Simulation summary

tetragonal Pd$_2$LaSb$_2$ in P4/nmm, #129, -0.5% biaxial strain in the (100) plane; r2SCAN; near-Fermi-level density of states (DOS, window half-width ≈ 0.2 eV): 0.341 states/eV per atom; elastic strain energy: 0.347 meV/atom; mean in-plane stress σ$_∥$ (positive = tensile): -0.594 GPa
trigonal SnSi$_3$C$_2$Ge$_2$ in P3m1, #156; PET-OMat-S (machine-learned potential); elastic tensor component C$_{44}$: 54.30 GPa; Poisson's ratio from the Hill-averaged bulk and shear moduli: 0.245; empirically predicted hardness H$_V$: 8.745 GPa; longitudinal sound speed in the polycrystalline material: 6.208 km s⁻¹; polycrystalline transverse sound velocity: 3.605 km s⁻¹; Debye temperature from elastic wave velocities: 460.1 K
CdMg3Te4 in Cm; PET-OMat-S (machine-learned potential); incompressibility: 35 GPa
In5P2As3 in Imm2; r2SCAN; volume per atom: 27.4 Å3/atom
tetragonal ordered W$_{0.5}$Mo$_{0.5}$O$_3$ in P4/mmm, #123, at 5 GPa; PBE; unit-cell edge length a: 3.793 Å; lattice parameter c: 7.586 Å; density: 5.717 g/cc; average nearest-neighbour interatomic distance: 1.895 Å; minimum first-shell distance around Mo: 1.892 Å; maximum first-shell Mo–neighbour separation r$_{max}$: 1.897 Å
tetragonal ZnAuLa$_2$ in P4/mmm, #123; PBE; calculated electronic band gap: 0.00 eV
trigonal Se, at 6 GPa; PET-MAD-S 1.6+D3(BJ) (machine-learned potential); minimum optical phonon frequency ω$_{min}$ at the Γ point (imaginary modes negative): 145.0 cm⁻¹
monoclinic PtHfS$_2$Te$_2$ in Cm, #8; PET-MAD-S 1.6 (machine-learned potential); volume per atom: 25.4 Å3/atom
rhombohedral In$_4$CdAs$_4$S in R3m, #160, +0.5% biaxial strain in the (10-10) plane; SevenNet-0 (machine-learned potential); elastic strain energy: 0.285 meV/atom; mean in-plane stress σ$_∥$ (positive = tensile): 0.311 GPa
trigonal GaAgCs$_2$Cl$_6$ in P$\bar{3}$m1, #164, +2.4% uniaxial strain along [0001]; SevenNet-l3i5+D3(BJ) (machine-learned potential) (remark: without LO-TO splitting); top zone-centre optical mode: 257 cm⁻¹
hexagonal Ni$_3$P in P6$_3$/mmc, #194; PBEsol; volume per atom: 10.3 Å3/atom; vs expt.: Ni3P (I-4): volume 10.98 Å³/atom (diffraction)
cubic ZnO in F$\bar{4}$3m, #216, +1.5% biaxial strain in the (111) plane; PBEsol; directional harmonic mean hole mass ⟨1/m$_h$*⟩⁻¹: 0.354 m_e; elastic strain energy: 3.785 meV/atom; mean in-plane stress σ$_∥$ (positive = tensile): 3.586 GPa; vs expt.: unstrained ZnO (wurtzite, P63mc): hole mass 0.59 m_e